Calculated properties

Crystal; Space group; System; Method; Remark; Result; measured
TaMoS2Te2; P3m1; at 2 GPa; rev-vdW-DF2; -; cell volume per atom 21.2 A^3/atom; -
Li2TaVSe6; R3; -; PET-OMAD-S (machine-learned potential); -; cell volume per atom 20.3 A^3/atom; -
hexagonal FeTe; -; -; HSE06; -; net magnetization 1.36 μB per atom; -
tetragonal perovskite PbTiO3; -; -; GW (G₀W₀@PBE); -; calculated VBM–CBM gap 3.24 eV; -
NbMo2CrN4; P-3m1; -; PBE; -; density of states within about 0.2 eV of the Fermi energy 0.431 states/eV per atom; -
TaVN2; P-6m2; P-6m2 order with 100% unlike pairs; PBEsol; -; "density of states within about 0.4 eV of the Fermi energy 0.571 states/eV per atom; total-energy difference E − E(ordered P3m1) -5.151 meV atom⁻¹"; -
CuScO2; P4/mmm; -; PBE+D3(BJ); -; enthalpy of formation -1.87 eV/atom; -
RbCuScN2; P-4m2; -; PBE; -; cell volume per atom 19.0 A^3/atom; -
Li2VCrO4; C2/m; uniaxial strain ε = -3% along [001]; PET-OMat-S (machine-learned potential); -; cell volume per atom 9.2 A^3/atom; -
SiSe2; Ibam; uniaxial strain ε = -3.6% along [001]; PBE+D3; -; cell volume per atom 27.9 A^3/atom; unstrained SiSe2 (Ibam): volume = 28.28 Å³/atom (diffraction)
14H-SiC; P3m1; +1.5% biaxial strain in the (10-10) plane; HSE06@PBE; -; calculated min. direct gap 3.934 eV; unstrained SiC (3C, F-43m): smallest direct gap = 6.0 eV (298 K)
TiSiO4; F-43m; -; PBE; -; enthalpy of formation -2.93 eV/atom; -
ordered Sn0.5Si0.5C; P3m1; P3m1-ordered, unlike-pair fraction 38%; PBEsol+D3; -; CBM effective mass 0.38 m₀; -
Zr2TiN3; P-3m1; -; PBE; doubtful: it includes the strain energy of another functional's geometry; enthalpy of formation -1.70 eV/atom; -
corundum-type In2O3; R-3c; +2% biaxial strain in the (0001) plane; PET-OMat-S (machine-learned potential); -; "energy relative to the unstrained structure 9.164 meV atom⁻¹; average in-plane stress (tensile positive) 5.402 GPa"; -
cubic antiperovskite Na3OCl; -; (111) in-plane biaxial strain of -1%; PBEsol; -; "frequency of the lowest Γ-point optical mode (negative values denote imaginary frequencies) 72.63 cm⁻¹; relative permittivity εr (electronic contribution, averaged over directions) 2.933; mean long-wavelength refractive index 1.713; birefringence (ne − no) 0.001"; -
La2CrO6; I-42m; (001) in-plane biaxial strain of -1.5%; PBE; -; "cell parameter a 4.234 Å; c 15.86 Å; crystal density 4.974 g/cm3; average nearest-neighbour interatomic distance 1.993 Å; shortest La–X distance (X in the first shell) 2.420 Å; longest La–neighbour distance in the first coordination sphere 2.458 Å"; -
LaPd2As2; I4/mmm; -; r²SCAN; -; density of states within about 0.2 eV of the Fermi energy 0.301 states/eV per atom; -
chalcopyrite AgGaTe2; -; -; r²SCAN; -; "cell parameter a 6.356 Å; c 12.14 Å; crystal density 5.863 g/cm3; average nearest-neighbour interatomic distance 2.678 Å"; a = 6.301, c = 11.96 Å (chalcopyrite, 298 K), density = 6.05 g/cm³ (chalcopyrite, X-ray)
FePTe3; -; sheet, +1% uniaxial strain in its plane, at right angles to a shortest lattice vector; WC; doubtful; work function Φ 4.67 eV; -
KBiHf2S6; P4/mmm; -; LAK; doubtful: it includes the strain energy of another functional's geometry; enthalpy of formation -1.21 eV/atom; -
B1 GdN; -; -; PBEsol+U; -; net magnetization 3.50 μB per atom; saturation moment per atom = 3.5 μB
YCdInO4; R3m; -; SevenNet-0 (machine-learned potential); -; "elastic stiffness coefficient c44 27.15 GPa; Hill-averaged Poisson ratio 0.382; isotropic aggregate VP 5.098 km/s; transverse acoustic velocity vT in polycrystalline form 2.228 km/s; elastic Debye temperature θD 299.5 K"; -
Al4N3P; Pm; (001) in-plane biaxial strain of +1%; PET-MAD-S 1.6 (machine-learned potential); -; "energy relative to the unstrained structure 2.283 meV atom⁻¹; average in-plane stress (tensile positive) 2.919 GPa"; -
SnGeO4; Pmn21; -; MACE-MPA-0 (machine-learned potential); -; cell volume per atom 11.1 A^3/atom; -
ordered In0.75Al0.25N; R3m; (0001) in-plane biaxial strain of +1.6%; GFN1-xTB (tight binding); -; cell volume per atom 16.4 A^3/atom; -
ordered Sn0.2Si0.8C; R3m; (0001) in-plane biaxial strain of +1.5%; LDA; -; cell volume per atom 11.4 A^3/atom; -
VMoN2; P4/mmm; -; LDA; -; "density of states within about 0.2 eV of the Fermi energy 0.796 states/eV per atom; mean Fermi speed 4.033 10⁵ m/s; largest atomic spin magnetic moment 0.001 μB"; -
Na2SnMoO6; R-3; -; PET-OMAD-S (machine-learned potential); -; frequency of the lowest Γ-point optical mode (negative values denote imaginary frequencies) 59.80 cm⁻¹; -
SrB6; Pm-3m; -; LDA; -; cell volume per atom 10.1 A^3/atom; -
SiAsCl; Ima2; -; PBE+D2; doubtful: it includes the strain energy of another functional's geometry; enthalpy of formation -0.09 eV/atom; -
NiPSe3; R-3; -; rev-vdW-DF2; not the ground state; cell volume per atom 20.6 A^3/atom; -